DFT results

We ran DFT (LDA) on a (100)-oriented monoclinic titanium selenide Ti2Se surface (space group C2/m) (6.9 Å thick film) and found that its average DOS within approximately ±0.2 eV of the Fermi level is 1.411 states/eV per atom.
We ran MACE-MPA-0 (machine-learned potential) on Sr-site Na (Na_Sr) in rhombohedral Sr-Ca-Pt compound SrCa2Pt9 (space group R-3m) (1 out of 4) and found that its substitution energy E_sub is 2.07 eV.
We ran DFT-r2SCAN on In substituting for Si in Sc3SiC (space group Pm-3m) (25% In) and found that its unit-cell edge length a is 4.448 angstrom, its ⟨d⟩ from the doped site to its 12 NNs is 3.180 angstrom and its lattice volume change on a per-atom basis is 2.039 %.
In the lab, RuSi0.5Ge0.5 (alloy, P213) shows a band gap of 0.2 eV (electrical transport). When cubic Ru2GeSi (space group Fm-3m) is calculated with DFT-HSE06, the computed bandgap is 0.00 eV.
We ran DFT-HSE06 on the (010) surface of Cu2SiS2Se (space group Imm2) (16.5 Å film) and found that its VBM depth below vacuum is 5.27 eV.
When a neutral O vacancy defect (Vac_O) in cristobalite-type GeO2 (space group P41212) (24-atom cell, Ge-rich growth conditions) is calculated with DFT (LDA) (remark: doubtful: it includes the strain energy of another functional's geometry), the ΔE_f is 0.70 eV.
We ran DFT-HSE06 on a 2D sheet of hexagonal tungsten telluride WTe2 (space group P-6m2) (layer number N = 1) and found that its computed smallest direct gap is 1.459 eV and its hole effective mass m_h* harmonically averaged over directions is 0.358 mₑ.
When Se-site As (As_Se) (site 2 of 5) in triclinic Cd5ZnSe5Te (space group P1) (1 out of 10) is calculated with DFT-r2SCAN, the substitution energy E_sub is 2.12 eV.